compound	symmetry	case	functional	remark	result	expt.
Co1 Fe1 Ni1	Imm2	-	LDA	-	volume 10.2 Å³/atom	-
Ge2BiSbTe5	Cm	-	PET-OMat-S (machine-learned potential)	-	volume 33.3 Å³/atom	-
eta-AuSn4	Ccce	(001) surface plane, slab thickness = 13.1 Å	PBE	-	work function 4.24 eV	-
NaLiSe2	P3m1	-	PBE	-	hole mass (harmonic mean over directions) 1.012 m_e	-
Hf1 La4 O14 Zr3	R-3m	-	PBE	-	calculated band gap 4.02 eV	-
Heusler Co2MnSi	Fm-3m	(110) surface, 3.9 Å film	LDA	-	work function 4.53 eV	-
As2 Ga1 In1	P3m1	(11-20) surface plane, slab thickness = 6.3 Å	HSE03	-	calculated band gap 1.32 eV	Ga0.5In0.5As (alloy, F-43m): band gap 0.72 eV (polycrystal, 300 K, direct, n = 5e16 to 2.5e18 cm-3, photoconductivity)
C6 Ge5 Si1	P31m	-	PET-OMat-S (machine-learned potential)	-	volume 11.9 Å³/atom	-
S1 Se1 Zn2	Pmc21	(010) surface plane, slab thickness = 6.7 Å	PBE+D3(BJ)	-	electron affinity 3.69 eV	-
O5 Ta1 V1	Pnma	v_O^{×} defect (site 1 of 4), cell size N_atoms = 28	PBEsol	doubtful: the moment doesn't fit the electron count, so bands are partly filled on this k-mesh	net spin moment of the cell 1.835 μB; largest spin moment on one atom 1.019 μB	-
GeSiO4	Cmmm	(100) surface, 6.1 Å film	SCAN	doubtful: it includes the strain energy of another functional's geometry	surface energy 1.13 J/m2	-
Sc4AlN5	C2/m	-	HSE06	-	calculated widest gap near the Fermi level 1.262 eV; calculated gap between filled and empty levels 1.262 eV	-
Cu1 Fe1	P4/mmm	-	PBEsol	-	net moment 1.27 μB/atom	Cu1 Fe1 (alloy, Fm-3m): saturation moment per atom 1.162 μB (0 K, saturation magnetization)
Cd1 Hg1 S2	-	film, in (11-20) orientation,, approximately 8 Å thick	rSCAN	-	calculated band gap 1.71 eV	-
Co1 Fe1	P3m1	Ni_Co defect (site 2 of 3), 8.33% Ni doping	PBEsol	-	density of states within about 0.4 eV of the Fermi level 1.397 states/eV per atom; spin polarisation near the Fermi level -10.91 %; net spin moment of the cell 42.13 μB; largest spin moment on one atom 2.225 μB	-
Sc3InN4	C2/m	(010) surface, 6.5 Å film	PBE	-	ionization energy 4.18 eV	-
D022 VNi3	I4/mmm	(100) surface, 5.3 Å film	WC	doubtful: it includes the strain energy of another functional's geometry	surface energy 3.36 J/m2	-
γ-GaSe	R3m	neutral Ga-on-Se antisite (site 1 of 2), 28-atom cell	PBE+D3	-	net spin moment of the cell 1 μB; largest spin moment on one atom 0.272 μB	-
C54 TiSi2	Fddd	(010) surface plane, slab thickness = 6.1 Å	PBEsol	-	mean distance to the nearest neighbour 2.502 Å; distance between the film's outermost nuclei 5.147 Å; shortest distance between two atoms 2.471 Å	-
Ge2Bi2Te5	Cm	-	PBEsol	-	volume 31.2 Å³/atom	-
Al	Fm-3m	(111) surface, 16.3 Å film	MEAM (force field)	-	surface energy 0.63 J/m2	Al (fcc, Fm-3m): mean surface energy 1.14 J/m²
C1 N2 Sn1 Ti2	P3m1	V_N^{×} defect (next to 6 Ti), 24-atom cell, μi = μi(pure element)	PBEsol	-	defect formation energy 3.89 eV	-
4H-NbSe2	P-6m2	nanosheet, N = 4 layers	r2SCAN	-	work function 5.75 eV	NbSe2 (P63/mmc): work function 5.9 eV
Mg1 Na4 O8 Si2 Zn1	P1	-	PBE	doubtful	hole mass (harmonic mean over directions) 6.056 m_e	-
Ni2 Si1	Pnma	Al_Si defect, 25% Al doping	PBEsol	-	density of states within about 0.4 eV of the Fermi level 0.440 states/eV per atom	-
Mg1 Te2 Zn1	Pmn21	(100) surface plane, slab thickness = 6.7 Å	PBE	-	electron affinity 3.25 eV	-
pyrite CoS2	-	Se_S defect, 12.5% Se doping	AM05	doubtful	net spin moment of the cell 0.819 μB	-
hexagonal Y2O3	P-3m1	H_i^{×} defect, O-rich chemical potentials, 30 atoms per supercell, biaxial ε∥ = +1% in (0001)	SevenNet-0 (machine-learned potential)	-	defect formation energy 1.14 eV	-
Al2 As3 Ga1	I-4m2	(100) surface plane, slab thickness = 10.1 Å	PBE+D3(BJ)	-	calculated smallest direct gap 1.244 eV	-
TiPBr	P3m1	neutral Br-on-P antisite, 27-atom cell	PBE+D3(BJ)	-	mean outward shift of the defect site's first shell of neighbours 0.234 Å; largest shift of a host atom 0.249 Å	-
Ga1 Ti2	P63/mmc	(10-10) surface plane, slab thickness = 15.5 Å	PBEsol	-	surface energy 2.35 J/m2	-
K1 La1 O6 Ti2	I-42m	(100) surface plane, slab thickness = 8.2 Å	PBEsol	-	ionization energy 6.15 eV	-